formula	symmetry	method	remark	result	measured
TlCrCl3	Pnma	r2SCAN+rVV10	-	maximum local magnetic moment 3.43 Bohr magnetons; μ_0M_s 0.00 T; lowest energy among non-FM spin configurations, referenced to FM -8 meV per magnetic atom	-
NiCO3 (nickel carbonate)	R-3c, no. 167	r2SCAN+rVV10	-	maximum local magnetic moment 1.66 Bohr magnetons; μ_0M_s 0.00 T; lowest energy among non-FM spin configurations, referenced to FM -9 meV per magnetic atom	ordered moment 1.9 μB (for Ni, at 4.5 K, by neutron diffraction, on a powder)
MnLa2O2Se2	Ibam, no. 72	r2SCAN	-	maximum local magnetic moment 4.06 Bohr magnetons; μ_0M_s 0.00 T; lowest energy among non-FM spin configurations, referenced to FM -251 meV per magnetic atom	-
Cr2RbCsCl6	Cc, no. 9	r2SCAN+rVV10	-	maximum local magnetic moment 3.37 Bohr magnetons; μ_0M_s 0.00 T; lowest energy among non-FM spin configurations, referenced to FM -58 meV per magnetic atom	-
Cs2CoS3	C2/m	r2SCAN	-	maximum local magnetic moment 2.40 Bohr magnetons; μ_0M_s 0.00 T; lowest energy among non-FM spin configurations, referenced to FM -107 meV per magnetic atom	-
FeCoCl6	R3, no. 146	r2SCAN+U	-	maximum local magnetic moment 4.05 Bohr magnetons; μ_0M_s 0.00 T; lowest energy among non-FM spin configurations, referenced to FM -3 meV per magnetic atom	-
MnF2·H2O	Amm2, no. 38	r2SCAN+U+rVV10	-	maximum local magnetic moment 4.17 Bohr magnetons; μ_0M_s 0.00 T; lowest energy among non-FM spin configurations, referenced to FM -12 meV per magnetic atom	-
Gd2Os3Ir6B6	P6/mmm	r2SCAN	the magnetic order is undecided	maximum local magnetic moment 7.06 Bohr magnetons; μ_0M_s 0.64 T; unsigned degree of spin polarisation at E_F 19 %; lowest energy among non-FM spin configurations, referenced to FM 0.0 meV per magnetic atom	-
Co3Fe2Th	P6/mmm, no. 191	r2SCAN	-	maximum local magnetic moment 2.78 Bohr magnetons; μ_0M_s 1.22 T; unsigned degree of spin polarisation at E_F 48 %; lowest energy among non-FM spin configurations, referenced to FM 95 meV per magnetic atom	-
VNiRb2Cl6	Fm-3m, no. 225	r2SCAN+U	-	maximum local magnetic moment 2.56 Bohr magnetons; μ_0M_s 0.24 T; lowest energy among non-FM spin configurations, referenced to FM 11 meV per magnetic atom	-
CeIr2Al5	Immm	r2SCAN	-	maximum local magnetic moment 0.92 Bohr magnetons; μ_0M_s 0.00 T; unsigned degree of spin polarisation at E_F 0.0 %; lowest energy among non-FM spin configurations, referenced to FM 0.0 meV per magnetic atom	-
Fe2MgAs2	P-4m2, no. 115	r2SCAN	-	maximum local magnetic moment 2.97 Bohr magnetons; μ_0M_s 0.00 T; lowest energy among non-FM spin configurations, referenced to FM -232 meV per magnetic atom	-